Computed values

crystal, symmetry, method, result, experiment
In3GaO6, R3, HSE, theoretical min. direct gap 3.08 eV; theoretical band gap including spin-orbit coupling 3.01 eV, -
SrGeN2, "Pbca, no. 61", r²SCAN, V/N 15.3 Å³/atom, -
Mn10B4AsP, I422, r²SCAN, V/N 10.3 Å³/atom, -
GaCrO4 (gallium chromium oxide), "Cmcm, no. 63", r2SCAN+U, calculated density 4.62 g/cm³; decomposition energy ΔEd (compound minus competing phases) 122 meV atom⁻¹, -
ordered In0.5Al0.5P, "P41212, no. 92", HSE, theoretical min. direct gap 2.34 eV; theoretical band gap including spin-orbit coupling 2.33 eV, "In0.5Al0.5P (alloy, F-43m): smallest direct gap = 2.61 eV (film, 6e+17 carriers per cm³, p-type cladding layer in laser structure, photoreflectance); In0.5Al0.5P (zincblende random alloy, F-43m): smallest direct gap = 2.6 eV (film, low-temperature optical absorption)"
TiTaC2 (titanium tantalum carbide), "R-3m, no. 166", r²SCAN, V/N 10.7 Å³/atom, -
K2TaNbO6 (potassium tantalum niobium oxide), "Pm, no. 6", r²SCAN, ΔHf -2.85 eV per atom, -
Ba(O2)2, "Immm, no. 71", r2SCAN+rVV10, magnetic moment 0.40 μ_B/atom, -